Simulation summary

## Sr3V2O8 (R-3m), +1.5% biaxial strain in the (0001) plane
CHGNet 0.3.0 (machine-learned potential) results
volume: 15.0 A^3/atom
experiment: unstrained Sr3V2O8 (R-3m): volume 14.10 Å³/atom (diffraction)

## CoCu11 (C2/m), +3% biaxial strain in the (010) plane
r2SCAN results
volume: 11.9 A^3/atom